Computed values

MACE-MPA-0 (machine-learned potential) gives Cl6 K1 Na2 Y1 in No. 146 (biaxial ε_∥ = +3%, (0001) plane) an atomic volume of 30.6 Å^3/atom.

MS-PBEl gives TiTa3Si2C6 in P3m1 an atomic volume of 12.8 Å^3/atom.

GGA-PBEsol gives Al2 Co3 in No. 166 an atomic volume of 11.4 Å^3/atom.

PET-MAD-S 1.6 (machine-learned potential) gives CV2 in P-3m1 (-2.4% uniaxial strain along [0001]) an atomic volume of 10.6 Å^3/atom. Measurements on unstrained CV2 (Pbcn) find a volume of 10.99 Å³/atom (diffraction).

rev-vdW-DF2 gives Nb1 Pt4 S1 Se9 in No. 156 an atomic volume of 21.1 Å^3/atom.

r2SCAN-L predicts that Ge1 In2 S1 in No. 31 (external pressure of 6 GPa) has an atomic volume of 21.0 Å^3/atom.

r²SCAN gives ordered In₀.₂Al₀.₈P₀.₂Sb₀.₈ in No. 82 (external pressure of 1 GPa) an atomic volume of 27.9 Å^3/atom.

OFR2 gives Nb2 Pt1 Si2 in No. 71 an atomic volume of 15.1 Å^3/atom.

r²SCAN predicts that Au in Im-3m (remark: doubtful) has an atomic volume of 17.6 Å^3/atom. When Au (Fm-3m) is measured, the volume is 16.96 Å³/atom (diffraction).

PET-MAD-S 1.6 (machine-learned potential) predicts that Ag2 Bi1 Sn1 Te4 in No. 10 has an atomic volume of 29.0 Å^3/atom.

PET-OMat-S+D3(BJ) (machine-learned potential) predicts that C₁₀H₁₂Br₂CuN₄O₂ in No. 2 (external pressure of 1 GPa) has an atomic volume of 9.8 Å^3/atom. When C10H12Br2CuN4O2 (P-1) at ambient pressure is measured, the volume is 10.84 Å³/atom (123 K, diffraction).

GGA-PBEsol gives magnesium orthosilicate in No. 164 (uniaxially strained by -1.5% along [11̄00]) an atomic volume of 10.4 Å^3/atom. In the lab, unstrained Mg2SiO4 (Pnma) shows a volume of 10.36 Å³/atom (295 K, diffraction).